Computed values

Calculations on rock salt SrS (Fm-3m) with optB88-vdW yield a cell volume per atom of 27 Å3/atom. As measured, SrS (Fm-3m) has a volume of 27.14 Å³/atom (diffraction).

Calculations on Cu2 Ta1 Ti1 (Fm-3m) with GGA-PBEsol yield an elastic stiffness coefficient c44 of 59.42 GPa, a Drude ħω_p (rms average over x, y and z) of 3.652 eV, a (ρλ)_avg over directions of 10.55 10⁻¹⁶ Ω m² and a VRH Poisson's ratio of 0.423.

Calculations on NiAs-type NiBi (P6_3/mmc) with GGA-PBEsol (remark: without LO-TO splitting) yield a highest-frequency Γ mode without LO–TO splitting of 220 cm⁻¹.

Calculations on hexagonal Li3P (P6_3/mmc) (+1% biaxial strain in the (0001) plane) with PBEsol+D3 yield a computed bandgap energy of 0.6 eV.

Calculations on TiTaC (P3m1) with GGA-PBEsol yield a cell volume per atom of 13 Å3/atom.

Calculations on hcp Rb with PBEsol+D3(BJ) (remark: doubtful) yield a Fermi-surface average of vF of 6.584 10⁵ m/s.

Calculations on delafossite CuInO2 with GGA-PBEsol yield a B0 of 137 GPa.

With PET-OMAD-S (machine-learned potential), we obtain for AlBP2 (P3m1) an elastic stiffness coefficient c11 of 155.3 GPa, an elastic stiffness coefficient c12 of 50.55 GPa, an elastic stiffness coefficient c13 of 75.99 GPa, an elastic stiffness coefficient c33 of 233.1 GPa and an elastic stiffness coefficient c44 of -107.6 GPa.

Calculations on diamond (C) (-1% biaxial strain in the (001) plane) with PET-OMAD-S+D3(BJ) (machine-learned potential) yield a strain-induced change in total energy of 3.901 meV atom⁻¹ and a half-trace of the in-plane stress tensor (compression negative) of -11.32 GPa.

With PBE+D3, we obtain for cubic CsCdBr3 (remark: doubtful) a harmonic average of the effective mass of holes over crystal directions of 1.167 m_e.

With GFN1-xTB (tight binding), we obtain for anatase TiO2 (I4_1/amd) (+1% biaxial strain in the (001) plane) a cell volume per atom of 10 Å3/atom. Measurements on unstrained TiO2 (I41/amd) find a volume of 11.36 Å³/atom (diffraction).

With GGA-PBEsol, we obtain for SrHgO2 (R-3m) a computed minimum direct band gap of 2.863 eV.

With GW (G₀W₀@PBE), we obtain for Tl3VSe4 (I-43m) a computed minimum direct band gap of 2.732 eV.

Calculations on Cd1 S1 Se1 Zn1 (P3m1) with GGA-PBEsol yield an a of 4.047 Å, a lattice parameter c of 6.649 Å, a crystal density of 5.085 g/cc and an average nearest-neighbor distance of 2.402 Å.

With GGA-PBEsol, we obtain for layered LiRhO2 (R-3m) (+1.6% uniaxial strain along [11-20]) (remark: without LO-TO splitting) a highest-frequency Γ mode without LO–TO splitting of 504 cm⁻¹.

With WC, we obtain for RhNiTi2 (P4/mmm) a N(E) within ~0.2 eV of EF of 1.129 states/eV per atom and a Fermi-surface average of vF of 2.759 10⁵ m/s.